DFT results

- Li2CoInO4 [C2/m]: r2SCAN volume 9 Å³/atom
- AgCaScTe3 [Cmcm, No. 63]: r2SCAN+rVV10 volume 28 Å³/atom
- MgRh2Sn [Fm-3m, No. 225]: r2SCAN volume 16 Å³/atom
- cubic Co3O4: r2SCAN volume 9 Å³/atom [lab value: volume = 9.43 Å³/atom (301 K, diffraction)]
- RbPt2Br5 [C2/c, No. 15]: r2SCAN+rVV10 volume 29 Å³/atom
- Rb2AgFeCl6 [I4/mmm, No. 139]: r2SCAN+U+rVV10 volume 26 Å³/atom
- Na3YBr6 [P21/c]: r2SCAN volume 30 Å³/atom
- KAgH2 [I4/mcm, No. 140]: r2SCAN+rVV10 volume 16 Å³/atom